| crystal | space group | case | method | remark | volume [Å³ per atom] | measured |
|---|---|---|---|---|---|---|
| trigonal Nb2Ta2S5Se3 | P3m1 | under an applied pressure of 3 GPa | rev-vdW-DF2 | - | 18.9 | - |
| monoclinic MgHg2STe2 | Cm | - | PET-OMAD-S (machine-learned potential) | - | 30.6 | - |
| trigonal LaCuCdAs2 | P3m1 | - | DFT-r2SCAN | - | 23.3 | - |
| C10H6O6 | C2/c | at 1 GPa | rVV10 | - | 9.3 | C10H6O6 (C2/c) at ambient pressure: volume = 10.47 Å³/atom (296 K, diffraction) |
| tetragonal CrCo5 | P4/mmm | - | MEAM (force field) | - | 11.2 | - |
| SrMg2La | Fm-3m | - | SOGGA | - | 32.2 | - |
| triclinic C28H30O2S2 | P-1 | under an applied pressure of 1.5 GPa | r²SCAN+D4 | - | 8.5 | C28H30O2S2 (P-1) at ambient pressure: volume = 9.95 Å³/atom (293 K, diffraction) |
| cubic MgHfPb2O6 | F-43m | - | MACE-MPA-0 (machine-learned potential) | - | 14.5 | - |
| C15 uranium dialuminide | - | under uniaxial strain of +3% in the [001] direction | CHGNet 0.3.0 (machine-learned potential) | - | 19.3 | - |
| tetragonal Tl2NbO3F | I4mm | - | LAK | - | 17.6 | - |
| orthorhombic Nb2MoO8 | Cmm2 | under uniaxial strain of -3.6% in the [010] direction | PET-MAD-S 1.6 (machine-learned potential) | - | 13.9 | - |
| NaBiTi2O6 | C2/m | - | DFT-HSE06 | - | 15.3 | - |
| trigonal NiAgCu2In2 | P3m1 | - | rMS-RPBEl | - | 15.4 | - |
| triclinic Cd2SiGeP3Sb | P1 | - | PET-MAD-S 1.6+D3(BJ) (machine-learned potential) | - | 23.4 | - |
| orthorhombic HfZrTaNbSn2 | Aem2 | - | DFT-r2SCAN | - | 21.0 | - |
| Pd7Ge | Fm-3m | +2.4% biaxial strain in the (001) plane | PET-OMat-S (machine-learned potential) | - | 15.4 | - |
| hexagonal ZrNiGa | P6_3/mmc | - | DFT-HSE06 | - | 15.9 | - |
| orthorhombic MoRu4Al3 | Cmmm | - | DFT-r2SCAN | - | 13.7 | - |
| monoclinic Sr2RhZn | P2_1/m | - | DFT-r2SCAN | - | 28.3 | - |
| triclinic W2CoRh | P1 | 67% unlike-species pairs, P1 ordering | DFT-r2SCAN | - | 13.8 | - |
| hexagonal WMoS2Se2 | P-6m2 | - | r²SCAN+D3(BJ) | - | 19.1 | - |
| RbBaP | F-43m | - | BLYP | - | 42.2 | - |
| monoclinic Mn4Pd8MgInBi2 | C2/m | - | DFT-HSE06 | - | 17.1 | - |
| rhombohedral Fe7Cr6 | R-3m | (0001) biaxial strain, ε = +1% | DFT-PBEsol | doubtful | 10.9 | - |
| monoclinic PtZn2Ag2 | Cm | - | DFT-HSE06 | - | 15.7 | - |
| SrAg2GeS3Se | P21 | - | DFT-HSE06 | - | 23.7 | - |
| Hf2IrPtCu2Al2 | P-4m2 | - | DFT-r2SCAN | - | 15.4 | - |
| monoclinic PbCoF4 | C2/m | - | optPBE-vdW | - | 15.7 | - |
| orthorhombic Pb2MgSnS4 | Pmm2 | - | SevenNet-0 (machine-learned potential) | - | 24.4 | - |
| rhombohedral Pt3Cu4 | R3m | - | MEAM (force field) | - | 13.5 | - |
| monoclinic CuNbO3 | C2/m | under uniaxial strain of +3% in the [100] direction | SevenNet-0 (machine-learned potential) | - | 14.8 | unstrained CuNbO3 (C2/m): volume = 13.54 Å³/atom (diffraction) |
| cubic SrSnO3 | Pm-3m | - | rigid-ion Morse (force field) | - | 13.5 | SrSnO3 (Pnma): volume = 13.07 Å³/atom (diffraction) |